First-principles data

Within HSE06, wurtzite indium arsenide (P6$_3$mc) (+1.6% strain along [0001], no Poisson relaxation) is found to have a theoretical smallest direct gap of 0.302 eV. When InAs (wurtzite, P63mc) is measured, the band gap is 0.48 eV (nanostructure, 10 K, polarized photocurrent spectroscopy).
tetragonal Ru$_3$Ti$_2$Zr (P4/mmm) was studied in PET-OMAD-S (machine-learned potential), where its incompressibility equals 197 GPa.
tetragonal AgB (I4/mmm) was studied in rev-vdW-DF2, where its theoretical VBM–CBM gap equals 0.00 eV.
rhombohedral CuSr$_2$Zn (R3m) was studied in LDA, where its density of electronic states g(E) within roughly 0.2 eV on either side of the Fermi level equals 0.638 states/eV per atom and its average Fermi velocity equals 4.986 10⁵ m/s.
Within r2SCAN, tetragonal ordered CsBa$_{0.25}$Sr$_{0.75}$Bi (I-42m) (biaxially strained by -0.8% in the (001) plane) is found to have a theoretical smallest direct gap of 1.137 eV.
Within r2SCAN, monoclinic BeCd$_3$S$_2$Te$_2$ (Cm) (remark: without LO-TO splitting) is found to have a highest Γ-point phonon frequency of 550 cm⁻¹.
Ba$_2$GdO$_6$Sb double perovskite was studied in HSE06, where its lowest zone-centre optic mode frequency (negative when imaginary) equals -70.05 cm⁻¹.
Within LDA, Cd2Zn2S3Se (Cmm2) is found to have a lowest zone-centre optic mode frequency (negative when imaginary) of 52.84 cm⁻¹.
hexagonal BaCd$_3$Se$_4$ (P6$_3$/mmc) (lattice fixed to that of BaCa$_3$Se$_4$) was studied in PBE0, where its theoretical smallest direct gap equals 1.844 eV.
Within r2SCAN, cubic Cr$_2$TiW (Fm-3m) is found to have an elastic constant C$_{44}$ of 42.80 GPa, a Voigt-Reuss-Hill Poisson ratio ν$_{VRH}$ of 0.380, a polycrystalline longitudinal elastic wave velocity v$_l$ of 5.603 km s⁻¹, a polycrystalline transverse sound velocity of 2.469 km s⁻¹ and an elastic Debye temperature θ$_D$ of 348.0 K.
Within SevenNet-l3i5 (machine-learned potential), monoclinic CoFe$_4$Ni (P2/m) (remark: doubtful: the cell and its end members may not have kept one structure) is found to have an energy of mixing ΔE$_{mix}$ (reference states: Fe$_2$Co and Fe$_2$Ni, both in space group I4/mmm) of 10.60 meV per atom.
orthorhombic ordered Ta$_{0.5}$Nb$_{0.5}$N (Pmm2) was studied in r2SCAN, where its density of electronic states g(E) within roughly 0.2 eV on either side of the Fermi level equals 0.040 states/eV per atom.
Within r2SCAN, NbTi2Mo3 (Amm2) is found to have an intrinsic resistivity at 300 K of 30.7 μΩ-cm.
tetragonal CaGaNSi (P4/nmm) was studied in MS-PBEl, where its volume equals 17.3 Å3/atom.
YAgSe2 (P-3m1) was studied in r2SCAN, where its volume equals 24.1 Å3/atom.
Within vdW-DF3-opt2, rhombohedral Hf$_2$S$_3$Se$_3$Ti (R3) is found to have a theoretical VBM–CBM gap of 0.18 eV.
trigonal Pb6SSeTe4 (P3m1) was studied in r2SCAN+rVV10, where its formation energy equals -0.55 eV/atom.
Within MACE-MPA-0 (machine-learned potential), tetragonal AgNi$_2$S$_4$V (P-42m) (+2.4% strain along [110], no Poisson relaxation) is found to have a lowest zone-centre optic mode frequency (negative when imaginary) of 47.86 cm⁻¹.
Within r2SCAN, CaMg3Te4 (P-43m) is found to have a volume of 36.3 Å3/atom.
trigonal CoFe$_2$Ir$_6$ (P-31m) (biaxially strained by +4.5% in the (0001) plane, cell otherwise fixed) was studied in PET-OMat-S (machine-learned potential) (remark: without LO-TO splitting), where its highest Γ-point phonon frequency equals 249 cm⁻¹.
trigonal Mg$_5$S$_2$Te$_4$Zn (P3m1) (biaxially strained by +2.4% in the (0001) plane) was studied in r2SCAN, where its lowest zone-centre optic mode frequency (negative when imaginary) equals 26.10 cm⁻¹.
Within MACE-MPA-0 (machine-learned potential), monoclinic CdMg$_2$OS$_2$ (Cm) is found to have an incompressibility of 59 GPa.
Within PBEsol+D3(BJ), hexagonal ordered Rb$_2$NaAs$_{0.5}$P$_{0.5}$ (P-6m2) (remark: doubtful: the gap is so narrow that the bands may be inverted) is found to have an average electron effective mass of 0.10 m₀.
Within r2SCAN, chalcopyrite zinc tin antimonide (-1% [110] uniaxial strain) is found to have a volume of 31.4 Å3/atom.